Formula	Symmetry	System	Method	Remark	Result	measured
InGaN2	Cm	-1.6% uniaxial strain along [100]	PBE0@PBE	-	calculated minimum direct energy gap 1.877 eV	In0.5Ga0.5N (alloy, wurtzite, P63mc): band gap 1.75 eV (film, 295 K, optical absorption)
wurtzite aluminium nitride	P63mc, No. 186	-	PBEsol	-	shear modulus (VRH average) 120.2 GPa; polycrystalline Young's modulus (Hill) 300.8 GPa; elastic stiffness c11 380.7 GPa; elastic stiffness c12 136.0 GPa; elastic stiffness c13 106.0 GPa	shear modulus 131 GPa, Young's modulus 340 GPa (98% AlN ceramic), C11 410 GPa (wurtzite, 300 K), C12 149 GPa, C13 99 GPa
Mn2SiB	Pmn21	-	MACE-MPA-0 (machine-learned potential)	-	lowest optical phonon frequency at Γ (imaginary shown as negative) 147.3 cm⁻¹	-
PbIn2O4	Cc	-	MACE-MPA-0 (machine-learned potential)	without LO-TO splitting	highest optical phonon frequency at Γ 596 cm⁻¹	-